Q: What does r2SCAN give for Au2TlBi2 intermetallic [C2/m, monoclinic]?
A: The formation enthalpy is -0.03 eV/atom.

Task: estimate the derived from HSE06, and from the study of doping limits (r²SCAN+rVV10, against HSE06's band edges) result for ZnInAsTe [Pmn2_1, orthorhombic].
Answer: separation of the n-type and p-type Fermi-level pinning energies 1.08 eV

Q: What does r2SCAN give for L12-ordered NiPt3?
A: The magnetic moment is 0.00 μB per atom.

Q: What does r2SCAN give for Co8Ni23In [P4/mmm]?
A: The crystallographic density Dx is 9.17 g/cm3, the formation energy with respect to competing phases is 65 meV/atom, the crystal binding energy relative to isolated atoms is 4.56 eV/atom and the total DOS at the Fermi energy is 1.20 per eV per atom.

Q: What does r2SCAN give for ZnCN2 [I-42d]?
A: The crystallographic density Dx is 3.34 g/cm3, the formation energy with respect to competing phases is -132 meV/atom and the crystal binding energy relative to isolated atoms is 4.80 eV/atom.

Task: estimate the r²SCAN with independent particles and HSE06's gap, at 589 nm result for Ca2PN3 [Cmce, orthorhombic] (gap: HSE06, wavelength: 589, thickness: 500).
Answer: index of refraction at λ = 589 nm (if hν is below the direct bandgap) 2.19 and birefringence at 589 nm (if below the direct band gap) 0.085

Q: What does r2SCAN give for the (30-31) surface of SrPd5 intermetallic [P6/mmm, hexagonal]?
A: The E_surf is 1.37 J/m2.

Task: estimate the r2SCAN result for the (001) surface of Ta3In intermetallic [P4/mmm, tetragonal].
Answer: E_surf 1.75 J/m2

Task: estimate the r²SCANh result for SrBe8Cd7Si16As32 [I-4].
Answer: formation enthalpy -0.22 eV/atom

Task: estimate the r²SCAN+rVV10 result for the (110) surface of Tl2SiS3 [P-1, triclinic].
Answer: E_surf 0.25 J/m2

Task: estimate the r²SCAN+rVV10 result for ZrOS [P213].
Answer: atomic volume 15.5 Å³/atom
Experiment gives it a volume of 15.40 Å³/atom (diffraction).

Task: estimate the r2SCAN result for strontium rhodium oxide (SrRhO3) [Pnma, orthorhombic].
Answer: atomic volume 12.1 Å³/atom

Task: estimate the r2SCAN result for Sc3MgAg4 intermetallic [R-3m, rhombohedral].
Answer: crystallographic density Dx 6.30 g/cm3, formation energy with respect to competing phases 3 meV/atom, crystal binding energy relative to isolated atoms 3.42 eV/atom and total DOS at the Fermi energy 0.57 per eV per atom

Q: What does r2SCAN give for titanium cobalt germanide (Ti4Co4Ge7) [I4/mmm, tetragonal] (remark: −0.94 eV on another face)?
A: The Ead of H using r²SCAN is -0.54 eV.

Q: What does r2SCAN give for the (100) surface of magnesium zinc telluride (Mg3ZnTe4) [P-43m, cubic] (remark: on (100), next to Mg and Te)?
A: The r²SCAN barrier height Eb for dissociative chemisorption of gaseous H2 is 1.37 eV, the r²SCAN co-adsorption energy of adjacent H2 fragments is 1.25 eV and the transition-state energy ETS for dissociative adsorption of H2 (r²SCAN) is 1.37 eV.

Task: estimate the r2SCAN result for a dilute P solute in Fe2CoGa [F-43m].
Answer: enthalpy of dissolution per P atom -0.66 eV, E_sol(P) at the solubility limit 0.25 eV and V(cell with one P solute) − V(pristine cell) -4.3 Å3